Calculated properties

rMS-RPBEl run on MnAuNiAl [Pmmm], on the lattice of MnRhNiAl finished: electronic density of states near the Fermi level (within about 0.2 eV) = 0.500 states/eV per atom, average band velocity magnitude at EF = 4.980 10⁵ m/s, spin polarization near EF = -38.21 %, maximum spin magnetic moment on a single atom = 3.628 μ_B
GGA-PBEsol run on V3GaC [Pm-3m] finished: magnetization M = 0.28 μB per atom
DFT-LDA run on In2ZnN [Cmcm] finished: electronic density of states near the Fermi level (within about 0.2 eV) = 0.216 states/eV per atom
r²SCAN run on tetragonal WO3 [P4/ncc], -0.75% uniaxial strain along [001] finished: average volume per atom = 13.5 Å³/atom; vs lab value: unstrained WO3 (P4/ncc): volume = 13.74 Å³/atom (diffraction)
r²SCAN run on BaSeP2O8 [C2/m] (remark: doubtful) finished: reciprocal of the direction-averaged inverse hole effective mass = 2.586 m0
r²SCAN run on AlSbSSe3 [P1] (remark: doubtful) finished: reciprocal of the direction-averaged inverse hole effective mass = 1.285 m0
WC run on Co4NiCu [P-6] finished: electronic density of states near the Fermi level (within about 0.2 eV) = 0.970 states/eV per atom, spin polarization near EF = -67.38 %, maximum spin magnetic moment on a single atom = 1.683 μ_B
r²SCAN run on ordered Cd0.125Mg0.875S0.75Se0.25 [P3m1] finished: reciprocal of the direction-averaged inverse hole effective mass = 0.698 m0
r²SCAN run on MoCr5 [Cmmm] finished: average volume per atom = 12.0 Å³/atom
PET-OMat-S (machine-learned potential) run on Y3TiN [Pm-3m] finished: G_VRH = 42.23 GPa, VRH Young's modulus = 106.1 GPa, elastic stiffness c11 = 121.2 GPa, elastic stiffness c12 = 48.42 GPa, elastic stiffness c44 = 46.65 GPa, ν_VRH = 0.257
PET-MAD-S 1.6 (machine-learned potential) run on Ta6Sn2As [P-62m] finished: ΔHf = -0.09 eV per atom
MACE-MPA-0 (machine-learned potential) run on Sc4CoAu2Ga [R-3m] finished: G_VRH = 31.40 GPa, VRH Young's modulus = 83.83 GPa, elastic stiffness c11 = 127.9 GPa, elastic stiffness c12 = 71.13 GPa, elastic stiffness c13 = 52.86 GPa, elastic stiffness c33 = 152.8 GPa
SevenNet-0 (machine-learned potential) run on LaCu2Ga [P63/mmc] (remark: doubtful: it relaxed to a cell whose proportions differ from the given one's by over 8%) finished: lowest optical-branch frequency at the BZ center (negative for an imaginary mode) = 61.75 cm⁻¹
GGA-PBEsol run on Na2LiCoH6 [P-3m1] finished: a-axis lattice constant = 5.016 Å, crystal density = 1.897 g/cm^3, mean NN distance = 1.738 Å
GLLB-SC run on Pb2AlNbO6 [Fm-3m], +2.4% uniaxial strain along [110], other dimensions held (remark: doubtful) finished: conduction-band effective mass = 0.72 m0
PET-OMat-S (machine-learned potential) run on La4Ir3Cu [Pmm2] (remark: without LO-TO splitting) finished: highest Γ-point phonon frequency = 161 cm⁻¹